## Pca2_1 HfO2(111) ferroelectric capacitor with Rh(111) electrodes under short-circuit boundary conditions, 6 cation planes thick, fcc Rh strained to fit the film, abrupt single-domain model, polarization counted from cubic fluorite, planes counted from the interface that the polarization points away from
r²SCAN+rVV10 results
remark: not checked against measurements
density of states at the Fermi level in cation plane 1: 0.049 per eV per cation
density of states at the Fermi level in cation plane 2: 0.0027 per eV per cation
density of states at the Fermi level in cation plane 3: 0.00014 per eV per cation
density of states at the Fermi level in cation plane 4: 0.00023 per eV per cation
density of states at the Fermi level in cation plane 5: 0.0045 per eV per cation
density of states at the Fermi level in cation plane 6: 0.078 per eV per cation

## Mo3Ni2N in P4132, r2SCAN structure
DFT (r2SCAN) results
mean Fermi velocity: 1.91 ×10⁵ m/s

## clean Cu(111) surface, reaction Hf(NMe2)4 → C8H23HfN4* + H* (by C-H scission; Hf(NMe2)4 = tetrakis(dimethylamido)hafnium) at a full inhibitor layer of HCOOH (bound by HCOOH → CHO2* + ½ H2; 6.7 per nm²), less one molecule per cell,, in-plane cell area 1.48 nm²
r²SCAN+rVV10 results
remark: an unconfirmed saddle; the inhibitors move aside, over an unknown barrier
Bader charge of the reacting Cu atom at the transition state: 0.06 e
Bader charge of the reacting C atom at the transition state: 0.48 e
Bader charge of the reacting H atom at the transition state: -0.13 e

## clean Pt(111) surface, reaction [C2H4O]H* + MoO2Cl2 → [C2H4O]MoO2Cl* + HCl at a full inhibitor layer of ethanol (bound by EtOH → C2H5O* + ½ H2; 4.2 per nm²), less one molecule per cell,, in-plane cell area 1.67 nm²
rev-vdW-DF2//r²SCAN+rVV10 results
remark: not checked against measurements; a higher saddle may lie on the way; a lower path may exist; an unconfirmed saddle
transition-state energy (relative to the separated reactants): 0.24 eV
activation barrier (from the adsorbed state): 1.00 eV

## electron-impact cracking of RuI4 gas to RuI3⁺ + I + 2e⁻
PBE0-D3(BJ)//ωB97X-D3(BJ) results
remark: not checked against measurements; includes a large, rough spin-orbit shift; a ground state's spin is unsure
thermochemical threshold energy at 0 K: 10.09 eV

## gas-phase reaction PMe3 → PMe2 + Me
r²SCAN-D4//PBE0-D3(BJ) results
bond dissociation enthalpy at 298 K: 281.7 kJ/mol

## a-HfO2 with an areal fluorine density of 6.7×10¹⁴ cm⁻², reaction Hf(CH3)* + 3 F* → Hf vacancy + HfF3(CH3)(g) at a top Hf atom (originally bonded to 5 F and 1 O), 1.19 nm² slab cell
HSE06-D3(BJ)//r²SCAN+rVV10 results
remark: not checked against measurements; one patch of a glass that a learned potential made; the surface is metastable, as it has a lower form
desorption energy of the etch product: 3.93 eV

## gaseous As2H4, name: diarsane
ωB97M-V//ωB97X-D3(BJ) results
vertical ionization energy: 9.00 eV
adiabatic ionization energy: 8.74 eV

## the gas-phase dissociative ionization e⁻ + MoCp2H → MoCp2⁺ + H + 2 e⁻
PBE0-D3(BJ)//ωB97X-D3(BJ) results
remark: not checked against measurements
thermochemical threshold energy at 0 K: 8.38 eV

## chlorine incorporated at one Si lattice site 1.5 Å beneath the IrSi(011) surface (Si-terminated), shortest axis b, longest axis c
r²SCAN+rVV10 on rescaled rev-vdW-DF2 geometries results
remark: the same calculation in rev-vdW-DF2 missed its lab check on pure metals; metastable, as the impurity lies over 1 eV lower away from the site
substitution energy (Cl taken from gaseous HCl minus ½ H2, Si returned to solid Si): 4.32 eV

## methylated a-SiO2 representing SiOCH, with surface densities of 2.8 nm⁻² for Si-CH3 and 1.4 nm⁻² for OH, reaction O-H* + Ru(acac)3 → O-Ru(acac)2* + Hacac (Ru(acac)3 = tris(acetylacetonato)ruthenium) at a full inhibitor layer of (dimethylamino)trimethylsilane (bound by SiMe3(NMe2) + H* → SiC3H9* + C2H7N; 0.7 per nm²), in-plane cell area 1.45 nm²
rev-vdW-DF2//r²SCAN+rVV10 results
remark: not checked against measurements; one patch of a glass that a learned potential made; the slab may have a lower form
reaction energy (from the separated reactants to the adsorbed products): 0.75 eV

## 3C-SiC, C-site Au (Au_{C}), net charge +3 e
DFT (r2SCAN) results
displacement of Au from the lattice site: 0.01 Å

## parallel-oriented WSe2 bilayer during a lateral shift of its top layer from AbA BcB to AbA CaC stacking, with +1% biaxial strain applied, stacking notation starts at the bottom, capitals mark anions
rev-vdW-DF2 results
remark: the same calculation in r2SCAN+rVV10 missed its lab check; sensitive to the choice of valence shells
width of a shear domain wall (Frenkel-Kontorova model): 3.91 nm

## GaN, In–vacancy defect pair (In_{Ga}–V_{N}), spin-polarized, total moment 0 μB at charge state +3 and 1 μB at charge state +2
DD-r²SCAN results
remark: from an extrapolated curve; such barriers missed their lab check, and real ones can be far lower
classical capture barrier from the configuration-coordinate curves (electron capture at charge +3): 1.65 eV

## CH adsorbed at the (011) face of PtSi with Si termination (axis convention b < a < c)
rev-vdW-DF2 results
remark: the surface itself rearranges
net Bader charge on the adsorbate: -1.39 e
work function change on adsorption (one adsorbate per 1.58 nm²): -0.12 eV
highest harmonic wavenumber of the adsorbate: 3041 cm-1

## unsupported 8-cation-layer (101) slab cleaved from ferroelectric o-ZrO2 (Pca21), P along [001], double-sided H2O adsorption (4 per face) with 1 H⁺ removed at P+ and re-adsorbed at P−, all per 37 Å² cell
r²SCAN+rVV10 results
remark: the same calculation in HSE06 missed its lab check; some molecules are loosely bound and turn easily; sensitive to the arrangement of H; the k-mesh can miss a band edge
ionisation energy (from the bulk band edge, polarization's positive face): 6.41 eV
ionisation energy (from the bulk band edge, polarization's negative face): 5.11 eV

## reaction RuF5* + AlH2* → RuF4* + AlH2F* on the Al-terminated RuAl(100) surface
harmonic transition-state theory on r²SCAN+rVV10//rev-vdW-DF2 results
remark: the same calculation in rev-vdW-DF2 missed its lab check on barriers
log10 of the forward rate constant in s⁻¹ (200 °C, per site at unit coverages): 2.5
log10 of the forward rate constant in s⁻¹ (300 °C, per site at unit coverages): 4.4
log10 of the forward rate constant in s⁻¹ (400 °C, per site at unit coverages): 5.8
log10 of the backward rate constant in s⁻¹ (300 °C, per site at unit coverages): -16.3

## TaNiB in Cmcm, r2SCAN structure, axes c < a < b
PBEsol + Boltzmann transport with a constant mean free path results
remark: not checked against measurements
transverse orbital magnetoresistance Δρ/ρ (averaged over three axes, with field times mean free path at 100 T nm): 1.2 %
transverse orbital magnetoresistance Δρ/ρ (averaged over three axes, with field times mean free path at 1000 T nm): 44 %
longitudinal orbital magnetoresistance Δρ/ρ (averaged over three axes, with field times mean free path at 100 T nm): 0.47 %
longitudinal orbital magnetoresistance Δρ/ρ (averaged over three axes, with field times mean free path at 1000 T nm): 11 %

## IrAl in Pm-3m, O at a vacancy trap on the Al sublattice, 4 Al and 1 Ir around O, with one Ir hop giving V_Ir + Ir_Al
DFT (r2SCAN) results
remark: not checked against measurements; the real crystal is probably full of vacancies, unlike this ideal one
binding energy of interstitial O to the vacancy (positive if they attract, without zero-point energy): 0.53 eV
binding energy of interstitial O to the vacancy (positive if they attract, with zero-point energy): 0.56 eV

## YRu2Si2 in I4/mmm
DFT (r2SCAN) results
lattice constant a: 4.1651 Å
lattice constant c: 9.5392 Å
expt.: a = 4.158, c = 9.546 Å (ThCr2Si2-type body-centered tetragonal, quoted experimental structure)

## low-density a-InGaZnO4 model with ρ = 5.24 g·cm⁻³, O atom (bonded to 2 Ga and 1 Zn; 2.72 Å from the defect) at interstitial H (charge +1; as a hydroxyl; nearest metals In at 2.6 Å, In at 2.7 Å, Ga at 3.0 Å, Ga at 3.1 Å and Zn at 3.1 Å)
LAK on r²SCAN geometries results
remark: such values missed their lab check; a learned potential made the glass
quadrupole coupling C_Q of ¹⁷O: 4.32 MHz

## NH2* → NH* + H* on Co(0001)
harmonic transition-state theory on rev-vdW-DF2 results
remark: this method missed its lab check on barriers
log10 of the forward rate constant in s⁻¹ (200 °C): 7.5
log10 of the forward rate constant in s⁻¹ (300 °C): 8.5
log10 of the forward rate constant in s⁻¹ (400 °C): 9.1
log10 of the backward rate constant in s⁻¹ (300 °C, per site at unit coverages): 3.8

## Al2SiO5/GaN(0001) interface, Si atom (bonded to 4 O at 1.56 to 1.73 Å; 4.8 Å into the amorphous Al2SiO5 from the interface at the N face (000-1) of GaN) in a stack
PBEsol ΔSCF on HSE06 geometries results
remark: atoms' shifts narrowly missed their lab check; one small model of the interface; the frozen core made Si's shifts 12% too large in test molecules
core-level Si 2p binding-energy shift (relative to the mean line inside the amorphous Al2SiO5): -0.12 eV
initial-state part of the Si 2p shift (relative to the mean line inside the amorphous Al2SiO5): -0.08 eV
final-state (screening) part of the Si 2p shift (relative to the mean line inside the amorphous Al2SiO5): -0.04 eV

## clean Ru(0001) surface, loss peak (mostly the C-H stretch of CH2 bonded to C and three Ru; the lower in wavenumber of 2 such) in the infrared difference spectrum (after less before, reacting groups only, field normal to the surface, 20 cm-1 line width) of the step Et* + H* → C2H6 (earlier: C2H6 dissociates at a bond to H), 1.0 nm² per periodic cell
r²SCAN+rVV10 results
remark: not checked against measurements; the product may have lower forms
infrared intensity lost (per cell, as that of one line of the same height): 4.0 km/mol

## Ni-on-Al point defect in the 52.2° asymmetric (3 -4 0)//(2 -11 10) Σ75 grain boundary of NiAl (CsCl structure), lowest-energy candidate structure, antisites per unit area: 1.63 nm⁻²
RPBE results
remark: not checked against measurements; may depend on the cell's size
segregation energy from a substitutional site in bulk NiAl (negative if bound) (mean per antisite atom): -0.74 eV

## Ir(111) whose terrace holds 3.9 Cl atoms per nm², etch step *IrCl2 + *Cl → IrCl3(g) (the Ir is an adatom, and takes Cl from the terrace), 1.02 nm² slab cell
rev-vdW-DF2//r²SCAN+rVV10 results
remark: not checked against measurements
activation barrier: 0.55 eV
reverse barrier (from the adsorbed products): 0.64 eV

## reaction Mo(Cp)* → Mo* + (Cp)* on Mo(321)
harmonic transition-state theory on r²SCAN+rVV10//rev-vdW-DF2 results
remark: the same calculation in rev-vdW-DF2 missed its lab check on barriers
log10 of the forward rate constant in s⁻¹ (200 °C): 8.0
log10 of the forward rate constant in s⁻¹ (300 °C): 8.9
log10 of the forward rate constant in s⁻¹ (400 °C): 9.5
log10 of the backward rate constant in s⁻¹ (300 °C, per site at unit coverages): 7.7

## clean (110) facet of rutile-structured TiO2, top Ti atom (originally bonded to 5 O) carrying 3 acac (the surface has 3 H on its O atoms), 1.15 nm² slab cell
r²SCAN+rVV10 results
remark: a state may be metastable; crowded by its periodic images; sensitive to the slab's thickness
Bader charge of the Ti atom: 2.37 e
total Bader charge of the ligands: -1.73 e
outward displacement of the Ti atom: 3.30 Å
length of the Ti atom's shortest bond to the surface: 1.81 Å
number of the Ti atom's remaining bonds to the surface: 1

## CsCl-type NiAl(110) / about 10 Å of melt-quenched W2C / CsCl-type NiAl(110) junction, min. energy over 3 small samples, stack read from bottom to top, orientation relationship: close-packed rows parallel
DFT (PBEsol) results
remark: the same calculation in r2SCAN missed its lab check; a learned potential made the glass; the film is partly ordered
rigid work of separation (at the weakest rigid cut): 3.60 J/m²
relaxed work of separation (at the weakest rigid cut): 3.33 J/m²
rigid work of separation (between the lower NiAl and the W2C): 4.56 J/m²
rigid work of separation (between the W2C and the upper NiAl): 3.77 J/m²

## adsorbed SiO on Si-terminated tetragonal MoSi2(112)
rev-vdW-DF2 results
remark: this method missed its lab check on binding energies; the surface itself rearranges
harmonic free energy of adsorption at 10 Pa (200 °C): -1.23 eV
harmonic free energy of adsorption at 10 Pa (300 °C): -0.98 eV
harmonic free energy of adsorption at 10 Pa (400 °C): -0.74 eV

## a 2-atom Sb cluster on a free monolayer of MoS2, with one top S in 16 missing, lowest form found, unreacted with the surface
rev-vdW-DF2 results
remark: the same calculation in r2SCAN+rVV10 missed its lab check; the flat form isn't level
binding energy per atom against free atoms (positive if bound): 2.48 eV

## SiH2Cl2 on the (100)-(2×1) face of diamond with one H per dimer atom, not dissociated, surface concentration 0.99E14 cm-2
r²SCAN+rVV10 results
deformation energy of the surface: 0.00 eV
deformation energy of the adsorbate: 0.00 eV
interaction energy of the deformed adsorbate and surface: -0.31 eV
nonlocal dispersion term of the adsorption energy: -0.24 eV
zero-point energy change on adsorption: 0.01 eV
highest harmonic wavenumber of the adsorbate: 2282 cm-1